Formula & Symmetry & Case & Functional & Remark & Result & experimental value \\
\hline
Na$_2$Si$_3$TeO$_{10}$ & No. 2 & - & r2SCAN meta-GGA & - & atomic volume 10.5 Å^3/atom & - \\
Cs$_2$PtF$_6$ & No. 164 & - & r2SCAN meta-GGA & - & clamped-ion permittivity ε$_∞$ computed with the r2SCAN functional 2.35 & - \\
Y2ScCu3Al3 & Amm2 & - & r2SCAN meta-GGA & - & shear modulus of elasticity 50 GPa; Young's modulus 126 GPa & - \\
CuClF & Pmmn & - & r2SCAN+rVV10 & the magnetic order is undecided & maximum on-site magnetic moment 0.66 Bohr magnetons; saturation magnetization 0.00 T; energy of the lowest non-ferromagnetic order relative to the ferromagnetic state -0.9 meV per magnetic atom & - \\
AcHfF$_7$ & No. 146 & - & r2SCAN meta-GGA & - & D$_{calc}$ 7.63 g/cm³; energy relative to competing phases 45 meV/atom; cohesive energy of the solid 6.04 eV/atom & - \\
Fe$_4$CuLiO$_8$ & C2/m & - & r2SCAN meta-GGA & - & heat of formation -1.57 eV/atom & - \\
orthorhombic K$_3$SbS$_4$ & - & - & r2SCAN meta-GGA & - & magnetic moment per atom 0.00 μB per atom & - \\
BaPt$_4$Se$_6$ & No. 12 & non-spin-polarized & r2SCAN meta-GGA & - & atomic volume 24.8 Å^3/atom & - \\
LaFeB & P4/nmm & - & r2SCAN+rVV10 & - & D$_{calc}$ 6.23 g/cm³; energy relative to competing phases 42 meV/atom; cohesive energy of the solid 5.38 eV/atom; electronic DOS g(E$_F$) 0.33 per eV per atom & - \\
Sr$_2$MgP$_2$ & No. 62 & - & r2SCAN meta-GGA & - & atomic volume 27.3 Å^3/atom & - \\
NaSrP & No. 194 & - & LAK & - & magnetic moment per atom 0.00 μB per atom & - \\
SrHgGa & P63/mmc & - & r2SCAN meta-GGA & - & heat of formation -0.53 eV/atom & - \\
Li$_2$PbGeS$_4$ & No. 121 & - & a fit to the RPA's screening (on r2SCAN's bands) & - & screening parameter 1.20 Å⁻¹ & - \\
Ag$_7$O$_8$ & No. 200 & - & r2SCAN meta-GGA & - & heat of formation -0.08 eV/atom & - \\
trigonal NdSc$_3$(BO$_3$)$_4$ & No. 155 & - & DFT (PBE) & - & heat of formation -3.02 eV/atom & - \\
GdRhP & No. 109 & - & r2SCAN meta-GGA & - & atomic volume 18.8 Å^3/atom & - \\
Bi6Mg3Te2Br8 & P-1 & - & r2SCAN meta-GGA & - & atomic volume 32.5 Å^3/atom & - \\
ScSiTe$_3$ & No. 148 & - & vdW-DF3-opt2 & - & D$_{calc}$ 5.07 g/cm³; energy relative to competing phases -41 meV/atom & - \\
monoclinic SrC$_2$ & - & - & HSE06 hybrid DFT & - & calculated minimum direct energy gap 3.83 eV & - \\
Cs$_2$MnSe$_2$ & No. 72 & - & r2SCAN+rVV10 & - & maximum on-site magnetic moment 4.21 Bohr magnetons; saturation magnetization 0.00 T; energy of the lowest non-ferromagnetic order relative to the ferromagnetic state -126 meV per magnetic atom & - \\
LiInS$_2$ & No. 166 & - & r2SCAN meta-GGA & - & magnetic moment per atom 0.00 μB per atom & - \\
LaPdAuSnGe & No. 129 & - & r2SCAN meta-GGA & - & D$_{calc}$ 9.63 g/cm³; energy relative to competing phases 13 meV/atom; cohesive energy of the solid 4.49 eV/atom; electronic DOS g(E$_F$) 0.43 per eV per atom & - \\
MgAu & No. 227 & - & DFT (PBE) & - & atomic volume 18.2 Å^3/atom & MgAu (Pm-3m): volume 17.48 Å³/atom (diffraction) \\
ThCl2F2 & C2/m & - & r2SCAN meta-GGA & - & heat of formation -3.44 eV/atom & - \\
Rb3CrMn2P3 & Cmme & - & r2SCAN+rVV10 & - & maximum on-site magnetic moment 3.86 Bohr magnetons; saturation magnetization 0.00 T; modulus of the electron spin polarization P(E$_F$) 0.0 %; energy of the lowest non-ferromagnetic order relative to the ferromagnetic state -334 meV per magnetic atom & - \\
Ba4CeMn3O12 & R-3m & - & r2SCAN meta-GGA & - & atomic volume 14.0 Å^3/atom & volume 13.88 Å³/atom (diffraction) \\
BaNi$_2$Ga$_2$ & No. 63 & - & r2SCAN meta-GGA & - & atomic volume 21.1 Å^3/atom & - \\
BaLaO$_2$Br & No. 65 & - & r2SCAN+D3 & - & heat of formation -3.19 eV/atom & - \\
NaSr$_2$LaTe$_4$ & No. 10 & - & HSE06 hybrid DFT & - & calculated minimum direct energy gap 1.69 eV & - \\
orthorhombic CrVO$_4$ & No. 63 & - & r2SCAN+U & - & D$_{calc}$ 4.01 g/cm³ & - \\
CdAuI$_3$ & No. 98 & - & DFT (PBE) & - & magnetic moment per atom 0.00 μB per atom & - \\
LuZrAs & P4/nmm & - & DFT (PBE) & - & magnetic moment per atom 0.00 μB per atom & - \\